Simulation summary

Q: What does PBE0@PBE give for PbZnSSe in P3m1, no. 156 (+1.5% [1-100] uniaxial strain) (remark: doubtful: the step to a band edge, which was taken from another method's bands, may not hold here)?
A: The theoretical minimum vertical band gap is 0.980 eV.

Experimentally, unstrained FeBr3 (R-3) has an ordered moment of 4.9 μB (single crystal, for Fe, 4.8 K, single-crystal neutron diffraction).
Q: What does HSE03 give for FeBr3 in R-3 (-1.2% biaxial strain in the (0001) plane)?
A: The theoretical minimum vertical band gap is 2.058 eV and the maximum site-projected spin moment is 4.027 μB.